Computed values

Within HSE06@PBE, tellurium(II) bromide (TeBr2) in P42/mnm, #136 (lattice parameters set to TeI2 values) is found to have a calculated direct band gap of 1.075 eV.
Within PET-OMat-S (machine-learned potential), bismuth(I) iodide (BiI) in P63/mmc, #194 (remark: doubtful: it includes the strain energy of another functional's geometry) is found to have a ΔE relative to C2/m (form 1) of 683.3 meV per atom.
rhombohedral LN in R3c, #161 (+2.4% (11-20) biaxial strain) was studied in revPBE, where its volume per atom equals 11.6 Å3/atom. Measurements on unstrained LiNbO3 (R3c) find a volume of 10.62 Å³/atom (293 K, diffraction).
Within DFT-PBE, YPbPS in P4/mmm, #123 (+2.4% (001) biaxial strain) (remark: without LO-TO splitting) is found to have a highest-frequency Γ mode without LO–TO splitting of 201 cm⁻¹.
LiAuTe in P63/mmc, #194 was studied in DFT-PBEsol (remark: doubtful), where its unit-cell parameter c equals 7.391 Å.
CoNi2Si6 in Immm, #71 (under uniaxial strain of +1% in the [010] direction) was studied in DFT-r2SCAN, where its length of lattice vector a equals 3.765 Å, its length of lattice vector b equals 5.387 Å, its unit-cell parameter c equals 11.30 Å, its volumetric mass density equals 4.997 g/cm^3, its mean distance to the closest neighbouring atom equals 2.303 Å and its minimum first-shell distance around Co equals 2.295 Å.
Mn2Fe4CdSn in R-3m, #166 was studied in DFT-PBEsol, where its total magnetic moment per atom equals 1.84 μB per atom.
Within DFT (LDA), L21 Co2MnSi is found to have a volume per atom of 10.4 Å3/atom. In experiments on Co2MnSi (Fm-3m), the volume is 11.09 Å³/atom (diffraction).
SnGeS2Se2 in Pm, #6 (under uniaxial strain of +2.4% in the [001] direction) was studied in DFT (LDA), where its E_strain equals 4.397 meV per atom and its σ_uniaxial (tensile > 0) equals 2.689 GPa.
Within DFT-PBEsol, Fe2CoPd5 in P4/mmm, #123 (-0.75% (100) biaxial strain) is found to have a total magnetic moment per atom of 1.21 μB per atom.
Within DFT-PBEsol, Ga3NPAs in Imm2, #44 (remark: without LO-TO splitting) is found to have a highest-frequency Γ mode without LO–TO splitting of 457 cm⁻¹.
La2TiScO6 in P4/mmm was studied in SevenNet-0 (machine-learned potential) (remark: without LO-TO splitting), where its highest-frequency Γ mode without LO–TO splitting equals 658 cm⁻¹.
Within DFT-PBE, Al3AsSb2 in Imm2, #44 (-2% (001) biaxial strain) is found to have a calculated direct band gap of 1.075 eV.
Within WC, AlGa2N3 in Cmc21, #36 (under uniaxial strain of +1.2% in the [010] direction) is found to have a calculated direct band gap of 2.576 eV. In the lab, AlGa2N3 (alloy, P63mc) shows a band gap of 4.09 eV (film, photoluminescence peak).
Within DFT-PBE, ScInO3 in R3c, #161 is found to have a single-crystal elastic constant C13 of 104.2 GPa, a single-crystal elastic constant C33 of 215.3 GPa, a single-crystal elastic constant C44 of 65.54 GPa, a Voigt-Reuss-Hill Poisson ratio ν_VRH of 0.316, an aggregate compressional wave velocity V_P of 6.758 km/s and an aggregate shear-wave velocity V_S of 3.507 km/s.
Within DFT-PBEsol, SiO2 in C2/c (-3% uniaxial strain along [010]) is found to have a frequency of the lowest Γ-point optical mode (negative values denote imaginary frequencies) of 72.43 cm⁻¹, an orientationally averaged electronic relative permittivity ε_r,∞ of 2.294 and a mean long-wavelength refractive index of 1.515. Measurements on unstrained SiO2 (amorphous) find an electronic permittivity of 2.25. Measurements on unstrained SiO2 (α-cristobalite) find a refractive index of 1.484 (single value).